Formula & Space group & Functional & Cell volume per atom [Å³/atom] & experiment \\
\hline
orthorhombic Ca$_2$MgP$_2$ & Ibam, no. 72 & DFT (r2SCAN) & 24 & - \\
orthorhombic Rb$_2$CuI$_3$ & Pnma, no. 62 & HSEsol & 39 & - \\
UNF & P4/nmm & DFT (r2SCAN) & 15 & - \\
tetragonal K$_4$BaI$_5$ & P4/nmm, no. 129 & DFT (r2SCAN) & 45 & - \\
monoclinic RbAlSb$_2$ & Cm, no. 8 & r2SCAN+rVV10 & 36 & - \\
orthorhombic RbSn$_2$Ta$_3$O$_{10}$ & Amm2, no. 38 & DFT (r2SCAN) & 15 & - \\
LiCoCrO3(PO4) & P1 & r2SCAN+U & 11 & - \\
monoclinic CsNaLi$_2$(N$_3$)$_4$ & C2/m, no. 12 & DFT (r2SCAN) & 15 & - \\
tetragonal Cr$_2$RhPt & P4/mmm, no. 123 & DFT (PBE) & 14 & - \\
Pb2TiTcO6 & Pnc2 & r2SCAN+U & 13 & - \\
monoclinic EuCO$_3$ (europium(II) carbonate) & P2$_1$/m, no. 11 & r2SCAN+rVV10 & 13 & - \\
trigonal Tl$_2$Ag$_5$O$_6$ & P-31m, no. 162 & DFT (r2SCAN) & 15 & - \\
monoclinic LiTaSiO$_5$ & C2/c, no. 15 & DFT (r2SCAN) & 12 & LiTaSiO5 (P21/c): volume 11.91 Å³/atom (diffraction) \\
CrFe2As & Cmcm & DFT (r2SCAN) & 14 & - \\
Hg4BrCl & R3m & r2SCAN+D3 & 27 & - \\
tetragonal PbCdIn$_2$Te$_4$ & P4/mmm, no. 123 & r2SCAN+rVV10 & 30 & - \\
rhombohedral K$_3$NiGe$_5$ & R32, no. 155 & DFT (r2SCAN) & 27 & - \\
rhombohedral V$_2$B$_2$As & R-3m, no. 166 & DFT (PBE) & 11 & - \\
CsN3 & R-3m & r2SCAN+rVV10 & 27 & - \\
monoclinic Zr$_2$Cu & C2/m, no. 12 & DFT (r2SCAN) & 19 & Zr2Cu (I4/mmm): volume 19.33 Å³/atom (diffraction) \\
tetragonal LaRh$_4$As$_3$ & P4/mmm, no. 123 & DFT (r2SCAN) & 18 & - \\
KPdRhF6 & P4mm & hybrid DFT (HSE06) & 16 & - \\
monoclinic LuBiSe$_3$ & P2$_1$/m, no. 11 & r2SCAN+rVV10 & 29 & - \\
hexagonal RbNiF$_4$ & P-62m, no. 189 & r2SCAN+U & 15 & - \\
MnOsO4 & I41md & r2SCAN+U & 11 & - \\
tetragonal RbBF$_4$ (rubidium tetrafluoroborate) & I-4, no. 82 & r2SCAN+rVV10 & 14 & RbBF4 (Pnma): volume 15.61 Å³/atom (diffraction) \\
cubic LiBeSb & F-43m, no. 216 & hybrid DFT (HSE06) & 17 & LiBeSb (P63mc): volume 16.78 Å³/atom (diffraction) \\
tetragonal Ba$_2$ScOsO$_6$ & I4/mmm, no. 139 & DFT (r2SCAN) & 14 & - \\
orthorhombic SrCuInS$_3$ & Cmcm, no. 63 & r2SCAN+rVV10 & 20 & - \\
monoclinic K$_3$NiF$_6$ (potassium hexafluoronickelate(III)) & P2$_1$/c, no. 14 & r2SCAN+U & 16 & - \\
triclinic MgPuO$_2$(OH)$_4$·2H$_2$O & P-1, no. 2 & r2SCAN+rVV10 & 9 & - \\
clinohedrite (CaZnSiO$_4$·H$_2$O) & - & r2SCAN+rVV10 & 11 & volume 10.56 Å³/atom (diffraction) \\